First-principles data

* Cd8Zn3PtTe12 (P1): r2SCAN+rVV10 B0 46 GPa
* alpha-zirconium, spin-unpolarized: DFT-r2SCAN B0 95 GPa; vs experimental value: Zr (P63/mmc): bulk modulus 91 GPa (polycrystal, crystal bar)
* Ru₂BaO₈ (C2/m, no. 12): r2SCAN+U B0 31 GPa
* Al₄Ag₅ (P1̄, no. 2): DFT-r2SCAN B0 106 GPa
* Hf₄GeC₂ (Cmcm, no. 63): r2SCAN+rVV10 B0 186 GPa
* Bi2TiO5 (Cmc21): DFT-r2SCAN B0 39 GPa
* O′3-type Co₂Na₃SbO₆: r2SCAN+U B0 113 GPa
* G-phase Ni₁₆Sc₆Ge₇: DFT-r2SCAN B0 162 GPa
* Ga₄Mg₈Ca (I4/mmm, no. 139): r2SCAN+rVV10 B0 48 GPa
* In₃ScS₆ (I4₁/amd, no. 141): r2SCAN+rVV10 B0 60 GPa
* BiAu₂Ca₂ (Cmmm, no. 65): r2SCAN+rVV10 B0 57 GPa
* Ni₃Sc₂Ge₅ (Cmc2₁, no. 36): DFT-r2SCAN B0 121 GPa
* Pb15Zr16VO48 (P1): DFT-r2SCAN B0 111 GPa
* CuAl31Bi16Sb16 (C2): r2SCAN+rVV10 B0 52 GPa
* Al₆Mg₄O₁₂Se (I4̄3m, no. 217): DFT-r2SCAN B0 107 GPa
* IrZnCa₂O₆ (P2₁/c, no. 14): DFT-r2SCAN B0 154 GPa
* Ir₅Co₃ (C2/c, no. 15): DFT-r2SCAN B0 293 GPa
* Hg8Zn3FeTe12 (P1): r2SCAN+rVV10 B0 46 GPa
* AlAg₃Mg₄ (Im3̄m, no. 229): DFT-r2SCAN B0 67 GPa
* Ge₂TeSe (R3̄m, no. 166): r2SCAN+rVV10 B0 59 GPa; vs experimental value: Ge2TeSe (alloy, R3m): bulk modulus 43 GPa (synchrotron powder XRD in a diamond anvil cell)
* Mn₃Li₂Si₃O₁₀ (C2/c, no. 15): r2SCAN+U B0 96 GPa
* Cd₃SeS₂ (Cmc2₁, no. 36): DFT-r2SCAN B0 57 GPa
* InRu₂Gd₂ (Immm, no. 71): DFT-r2SCAN B0 103 GPa
* BiIn₂As (P4̄m2, no. 115): r2SCAN+rVV10 B0 47 GPa
* Hf4NiN2 (Cmcm): DFT-r2SCAN B0 208 GPa
* NbPuO₄ (C2/c, no. 15): DFT-r2SCAN B0 132 GPa
* Zr₄HfO (C2/c, no. 15): DFT-r2SCAN B0 124 GPa
* Ru₃ThSi₂ (P6/mmm, no. 191): r2SCAN+rVV10 B0 212 GPa
* V₃Ti (Fm3̄m, no. 225): DFT-r2SCAN B0 100 GPa
* VMn₂O₅ (Pnma, no. 62): r2SCAN+rVV10 B0 125 GPa
* Pd₄₀IrMg₈Sb₇ (I4/mmm, no. 139): DFT-r2SCAN B0 141 GPa
* zinc pyroarsenate (C2/c, no. 15): DFT-r2SCAN B0 90 GPa